Simulation summary

We ran HSE06 hybrid DFT on Sc4ZrAg [P4/mmm] (+0.8% biaxial strain in the (001) plane) and found that its calculated energy gap is 0.00 eV. We ran vdW-DF-cx on ZrMoS₂Te₂ [P6̄m2] (at the lattice parameters of TiMoS₂Te₂) and found that its calculated energy gap is 0.00 eV. We ran HISS on C₅H₅NS₃ [P1̄] and found that its calculated energy gap is 3.10 eV. When CaZn₅Se₂Te₄ [P3m1] is calculated with PBEsol0, the calculated energy gap is 2.15 eV. When Ca₂MgGeN [P4/mmm] is calculated with optB86b-vdW, the calculated energy gap is 0.00 eV. When Na2UO3 [C2/m] is calculated with r²SCAN+SOC (remark: doubtful), the calculated energy gap is 0.00 eV. When AuHg2InS4 [Cm] is calculated with r²SCAN0, the calculated energy gap is 0.78 eV. We ran HSE06 hybrid DFT on Eu₂H₃Cl [P3̄m1] and found that its calculated energy gap is 1.40 eV. We ran r2SCAN meta-GGA on Fe₅Al₃ [Im3̄m] (biaxial ε∥ = +2%, (001) plane) and found that its calculated energy gap is 0.00 eV. When Cd₃ZnSSe₃ [P3m1] (-0.75% [11̄00] uniaxial strain) is calculated with r2SCAN meta-GGA, the calculated energy gap is 1.03 eV. We ran WC on HgInGa4Se8 [P-42m] (-1% biaxial strain in the (001) plane) and found that its calculated energy gap is 0.00 eV. We ran HSE06 hybrid DFT on Sr₃MoO₆ [P2₁/c] (external pressure of 6 GPa) and found that its calculated energy gap is 3.76 eV. When monoclinic Cu₂SiS₃ [Cc] is calculated with HSE06 hybrid DFT, the calculated energy gap is 2.52 eV. As measured, it has a band gap of 2.56 eV (powder). We ran DFT (PBEsol) on Cd2Sn2S3Te [Cm] (on the lattice of Pb2Sn2S3Te) and found that its calculated energy gap is 0.50 eV. When Zr3GeP [Cm] (Cm order with 50% unlike pairs) is calculated with HSE06 hybrid DFT, the calculated energy gap is 0.00 eV. We ran HSE06 hybrid DFT on Zr4Ti2MoBi [Amm2] and found that its calculated energy gap is 0.00 eV. We ran HSE12s on carbon diselenide [P4₂/mnm] (external pressure of 0.5 GPa) and found that its calculated energy gap is 2.71 eV. We ran DD-r²SCANH on Ba₂TlNbO₆ [I4/m] and found that its calculated energy gap is 4.10 eV. When Sr₂MgSe₃ [Immm] is calculated with DFT-LDA, the calculated energy gap is 1.92 eV. When Au4Ag5 [I4/mmm] is calculated with r2SCAN meta-GGA, the calculated energy gap is 0.00 eV. We ran HISS on Magnéli phase W₁₀O₂₉ ([001], [010] shear strain component = +3.6%) and found that its calculated energy gap is 0.00 eV. When CrRu₂ZnGa [Pmmn] is calculated with optB86b-vdW, the calculated energy gap is 0.00 eV. When Bi₂RuFeO₆ [Cm] is calculated with LAK, the calculated energy gap is 0.00 eV. We ran HSE06 hybrid DFT on Ti₂Co₅NiAl₄ [I4/mmm] (+0.5% [001] uniaxial strain) and found that its calculated energy gap is 0.00 eV. When Sc₃In₂N₅ [Immm] (biaxial ε∥ = -1.5%, (100) plane) is calculated with HSEsol, the calculated energy gap is 1.99 eV. When C₄H₅N₂O₃P [P2₁/c] is calculated with HSE06+D3(BJ), the calculated energy gap is 4.22 eV. We ran DFT (PBEsol) on Zr2HfTaC2N2 [C2/m] and found that its calculated energy gap is 0.00 eV. When WCu₇ [Fm3̄m] (at the lattice parameters of WRh₇) is calculated with PBEsol+SOC, the calculated energy gap is 0.00 eV. When WIn₂OF₅ [I4mm] (external pressure of 3 GPa) is calculated with r²SCAN+rVV10, the calculated energy gap is 0.00 eV. We ran r²SCAN0 on FeS₆F₂ [P1̄] (in the ferromagnetic phase) and found that its calculated energy gap is 3.41 eV. We ran revTPSS on Fe₃Pt [Immm] and found that its calculated energy gap is 0.00 eV. When Ru₅Pt₂Si₂Ge₂ [P3m1] (external pressure of 15 GPa) is calculated with r2SCAN meta-GGA, the calculated energy gap is 0.00 eV.